First-principles data

perovskite gadolinium manganite by r2SCAN0 -> E_f -2.98 eV atom⁻¹
chalcopyrite cadmium germanium phosphide by optB86b-vdW -> E_f -0.09 eV atom⁻¹ [measured: formation enthalpy = -97.2 kJ/mol]
rock-salt terbium nitride by AM05 -> E_f -1.69 eV atom⁻¹ [measured: formation enthalpy = -332 kJ/mol (rock salt)]
Co2B (dicobalt boride) (I4/mcm) by revPBE+D3 -> E_f -0.31 eV atom⁻¹
D024 HfPd3 (P63/mmc) by revTPSS -> E_f -0.90 eV atom⁻¹ [measured: formation enthalpy = -354 kJ/mol, or -0.9172 eV/atom (powder, direct synthesis calorimetry)]
FeBr2 (iron(II) bromide) (P-3m1) by rev-vdW-DF2 -> E_f -0.42 eV atom⁻¹ [measured: formation enthalpy = -249.8 kJ/mol (298 K)]
rhombohedral cesium germanium iodide by DFT (r2SCAN) -> E_f -0.94 eV atom⁻¹
monoclinic nickel diphosphide by DFT-PBE -> E_f -0.39 eV atom⁻¹ [measured: formation enthalpy = -40 kcal/mol (298 K)]
diyttrium carbide electride (R-3m) by r2SCAN0 -> E_f -0.42 eV atom⁻¹
lawrencite (ferrous chloride) (R-3m) by r2SCAN+U+rVV10 -> E_f -1.22 eV atom⁻¹ [measured: formation enthalpy = -341.8 kJ/mol (298 K, review of thermochemical data)]
cubic SrTiO3 (Pm-3m) by B3LYP -> E_f -3.43 eV atom⁻¹ [measured: formation enthalpy = -3.44 eV/atom (perovskite, 298 K)]
MnP-type NiSi (Pnma) by r2SCAN+D4 -> E_f -0.50 eV atom⁻¹ [measured: formation enthalpy = -85.772 kJ/mol]
β-K2SO4-type thallium selenate by r2SCAN, corrected for spin-orbit coupling -> E_f -0.85 eV atom⁻¹ [measured: formation enthalpy = -151 kcal/mol (298 K)]
Dy4GaSbS9 (Aea2) by rev-vdW-DF2 -> E_f -1.66 eV atom⁻¹
Heusler Ni2NbGa (Fm-3m) by rVV10 -> E_f -0.31 eV atom⁻¹
LaSbS2Br2 (P21/c) by optB86b-vdW -> E_f -1.38 eV atom⁻¹